Simulation summary

ScAgC [P2_1/m, no. 11] | DFT-r2SCAN | E_f: -0.37 eV/atom
CuMgNiCoSe4 [P21/m] | r2SCAN+rVV10 | E_f: -0.47 eV/atom
PbMnZrO5 [Pbam, no. 55] | r2SCAN+U+rVV10 | atomic volume: 13.1 Å³ per atom
ZrIBr [P31m, no. 157] | DFT-r2SCAN | shear modulus G: 10 GPa | E: 23 GPa
MgHfZn2 [R3m, no. 160] | DFT-r2SCAN | E_f: -0.19 eV/atom
Cs2MgGe4 [F-43m, no. 216] | DFT-HSE06 | theoretical band gap: 1.67 eV
V3MoC4 [P63/mmc] | DFT-r2SCAN | shear modulus G: 217 GPa | E: 531 GPa
La3Rh2Pt [P6322] | DFT-r2SCAN | atomic volume: 25.4 Å³ per atom
Sc2GeSe5 [P1, no. 1] | r2SCAN+rVV10 | E_f: -1.32 eV/atom
Ti2NbSb [P42/mmc] | DFT-r2SCAN | ρ: 7.15 g/cm3 | energy relative to competing phases: 28 meV atom⁻¹ | cohesive energy (E_coh): 4.98 eV/atom | density of states at the Fermi energy: 0.81 per eV per atom
petzite (Ag3AuTe2) | r2SCAN+rVV10 | atomic volume: 23.2 Å³ per atom; vs expt.: volume = 23.37 Å³/atom (diffraction)
Bi2Mg9Te6 [P-4m2, no. 115] | r2SCAN+rVV10 | net magnetic moment μ: 0.00 μB per atom
U3N5 [P63/mmc] | DFT-r2SCAN | atomic volume: 13.3 Å³ per atom
GaRhF6 [P-42_1m, no. 113] | DFT-r2SCAN | atomic volume: 11.9 Å³ per atom
SrScO2 [C2/m, no. 12] | DFT-r2SCAN | ρ: 3.69 g/cm3 | cohesive energy (E_coh): 6.03 eV/atom | density of states at the Fermi energy: 0.071 per eV per atom
Ba3Bi4 [I4/mmm, no. 139], NM calculation | DFT-r2SCAN | E_f: -0.87 eV/atom
CoSnNbO6 [P2_1, no. 4] | r2SCAN+U+rVV10 | E_f: -2.12 eV/atom
Cu2MoO5 [Cmce, no. 64] | r2SCAN+U | atomic volume: 13.5 Å³ per atom
Mn3Au4O8 [P2/m, no. 10] | r2SCAN+U | E_f: -1.13 eV/atom
Mg2V3Mo6N12 [P-31m, no. 162] | DFT-PBEsol | largest local moment: 1.00 μB | J_s: 0.00 T | modulus of the electron spin polarization P(E_F): 0.00 %
Zr2Ga [I4/mcm, no. 140] | DFT-r2SCAN | net magnetic moment μ: 0.00 μB per atom
FeRuIrAl [P4mm, no. 99] | DFT-r2SCAN (remark: the magnetic order is undecided) | net magnetic moment μ: 1.07 μB per atom
NiScSe [P2_1/m, no. 11] | r2SCAN+rVV10 (remark: the magnetic order is undecided) | largest local moment: 0.63 μB | J_s: 0.07 T | modulus of the electron spin polarization P(E_F): 31 % | E(lowest non-FM order) − E(FM): 0.0 meV per magnetic atom
CuCdSi3As5 [C2, no. 5] | r2SCAN+rVV10 | ρ: 4.86 g/cm3 | energy relative to competing phases: 58 meV atom⁻¹ | cohesive energy (E_coh): 3.60 eV/atom | density of states at the Fermi energy: 0.01 per eV per atom
Ti3N2 [Cmc2_1, no. 36], NM calculation | DFT-r2SCAN | atomic volume: 11.2 Å³ per atom
CoNi2B3 [Cmcm, no. 63] | DFT-r2SCAN | E_f: -0.26 eV/atom
Au2RuO6 [P42/mnm] | DFT-r2SCAN | E_f: -0.30 eV/atom
LiCdBi (010) surface [Pnma, no. 62] | r2SCAN+D4 | surface energy γ: 0.45 J/m2
CrMnIr4 [Pmmn, no. 59] | DFT-PBEsol | E_f: -0.13 eV/atom
BaPbZr2O6 [Imm2, no. 44] | AFQMC on cohesion (with the RPA's size correction) | E_coh (AFQMC): 6.59 eV/atom | relative correlation contribution to the cohesive energy: 36 %
Ga9B4 [C2/m, no. 12], NM calculation | DFT-r2SCAN | ρ: 5.28 g/cm3 | cohesive energy (E_coh): 3.78 eV/atom | density of states at the Fermi energy: 0.181 per eV per atom
CoSiTe4 [C2/m, no. 12] | r2SCAN+rVV10 | E_f: -0.05 eV/atom